DFT results

Ti₄N₄SO (space group Cm) was studied in PBEsol, where its density ρ equals 2.956 g/cm^3, its mean distance to the closest neighbouring atom equals 1.907 Å, its lattice constant a equals 5.883 Å, its lattice parameter b equals 10.57 Å, its cell length c equals 5.339 Å and its angle between the a and c axes of the conventional cell equals 91.19 degrees.
The (111) surface of Au (space group Fm-3m) (9.4 Å film) was studied in PBEsol, where its work function equals 5.26 eV. Experiment gives it a work function of 5.31 eV ((111) face).
Within HSE06, ZrO2 (space group P42/nmc) is found to have a theoretical minimum direct band gap of 5.871 eV. When ZrO2 (tetragonal, P42/nmc) is measured, the smallest direct gap is 5.87 eV (film, nanostructure, 5 nm layers in Al2O3 nanolaminate, Al2O3 absorption subtracted, optical transmission and reflection).
A neutral sulfur monovacancy (VS) in Janus PtSSe (27-atom simulation cell) was studied in PBE (remark: doubtful), where its average DOS within approximately ±0.4 eV of the Fermi level equals 0.275 states/eV per atom.
TiPtSi2 (space group Pmn21) was studied in PET-MAD-S 1.6 (machine-learned potential), where its enthalpy of formation equals -0.59 eV/atom.
A neutral interstitial carbon atom (Cᵢ) in A15 triniobium germanide (space group Pm3̄n) (32-atom simulation cell) was studied in PBEsol, where its maximum host-atom displacement Δr_max equals 0.549 Å.
Within PBEsol, Pb₃Sn₂Se₂S₃ (space group C2/m) is found to have an E_mix (ref. Pb₃Sn₂S₅ and Pb₃Sn₂Se₅, both C2/m) of 6.218 meV per atom.
Within PBEsol+D3(BJ), alpha-Al2O3 (space group R-3c) is found to have a theoretical minimum direct band gap of 5.771 eV. In experiments on it, the band gap is 9.0 eV (α (corundum), approximate value).
nickel monoaluminide (space group R3̄m) was studied in RPBE, where its theoretical VBM–CBM gap equals 0.00 eV. When NiAl (CsCl structure, Pm-3m) is measured, the band gap is 0 eV (metallic, no gap).
the (100) InGa₂Al₂P₅ surface (space group Imm2) (film 7.8 angstroms in thickness) was studied in SCAN, where its ionization potential (IP) equals 5.57 eV.
Within PBE, a (110)-oriented film of NiFe (thickness ≈ 9 Å, indexed as {100} in the underlying cubic cell, Al substituted for the outermost Fe) is found to have a net magnetization of 0.95 Bohr magnetons per atom.
Within PBEsol, the (100) perovskite calcium manganese oxide surface (space group Pnma) (film 5.3 angstroms in thickness) (remark: not the ground state) is found to have an ionization potential (IP) of 5.08 eV.
TaW5Mo2 (space group Pm) was studied in r2SCAN, where its lattice constant a equals 2.759 Å, its lattice parameter b equals 4.487 Å and its cell length c equals 10.41 Å.
A neutral nitrogen monovacancy (VN) (site 2 of 4) in HfZr₂TiN₄ (space group Pmm2) (relative to the pure elements, supercell of 32 atoms) was studied in r2SCAN, where its ΔE_f equals 3.68 eV.
A sheet of alpha-HgI2 (space group P42/nmc) (5 layers) was studied in HSE06@PBE, where its EA equals 4.39 eV.
the (110) niobium monophosphide surface (space group I4₁md) (film 3.5 angstroms in thickness) was studied in PBE (remark: doubtful: it includes the strain energy of another functional's geometry), where its γ_surf equals 2.13 J/m².
A neutral Sb vacancy (site 2 of 2) in CsSb2S4 (space group P-1) (28-atom cell, from the pure elements) was studied in PBE, where its ΔE_f equals 2.65 eV.
Within MACE-MPA-0 (machine-learned potential), In₃AlGa₂P₂As₄ (space group C222) is found to have an enthalpy of formation of -0.31 eV/atom.
Arsenic substituting for antimony (AsSb) in C1b MnPtSb (1/8 substitution) was studied in PBEsol (remark: doubtful: the average over energy may be far from the value at the Fermi level itself, and can even change the other way), where its spin polarization around the Fermi energy equals 76.21 %.
Within PBE+D3(BJ), SbGaSe₂S (space group Pm) is found to have a density ρ of 5.184 g/cm^3, a mean distance to the closest neighbouring atom of 2.500 Å, a lattice constant a of 6.521 Å, a lattice parameter b of 3.775 Å, a cell length c of 10.23 Å and an angle between the a and c axes of the conventional cell of 104.0 degrees.
Within PBE, Ca₂Si₃C (space group R32) is found to have an atomic volume of 18.0 Å^3/atom.
Within PET-OMat-S (machine-learned potential), a neutral silicon monovacancy (VSi) (next to 6 Co, 1 Pd and 6 Si) in Co₃PdSi₄ (space group R3) (relative to the pure elements, supercell of 32 atoms) is found to have a ΔE_f of 1.00 eV.
Ni (space group Fm-3m) was studied in LDA, where its atomic volume equals 10.1 Å^3/atom. In the lab, it shows a volume of 10.94 Å³/atom (diffraction).
the (0001) Pt₂Bi₃Sb surface (space group R3̄) (film 4.0 angstroms in thickness) was studied in PET-MAD-S 1.6 (machine-learned potential), where its γ_surf equals 0.44 J/m².
Within r2SCAN, TaWMoN₃ (space group R3) is found to have an average DOS within approximately ±0.4 eV of the Fermi level of 0.476 states/eV per atom.
Within WC, neutral antisite selenium on the mercury sublattice (SeHg) in CdHgSSe (space group Pmm2) (32-atom simulation cell) is found to have a theoretical gap between the highest occupied and lowest unoccupied levels of 0.000 eV.
Tantalum substituting for niobium (TaNb) in NbMo₂ (space group P3̄m1) (x_Ta = 16.7%) was studied in PBEsol, where its average DOS within approximately ±0.4 eV of the Fermi level equals 0.562 states/eV per atom.
WO3 (space group P4/nmm) was studied in PBEsol (remark: doubtful), where its hole effective mass m_h* harmonically averaged over directions equals 1.659 m_0.
Within MACE-MPA-0 (machine-learned potential), AuIn₄ (space group Ccce) is found to have an incompressibility of 42 GPa.
the (101̄0) CoCu surface (space group P3̄m1) (film 4.3 angstroms in thickness) was studied in MACE-MPA-0 (machine-learned potential), where its γ_surf equals 1.78 J/m².
Within TPSS, SrCuSb (space group P6₃/mmc) is found to have an average DOS within approximately ±0.4 eV of the Fermi level of 0.137 states/eV per atom.
Within PBE, Nb₂CO (space group P6̄m2) is found to have an incompressibility of 267 GPa.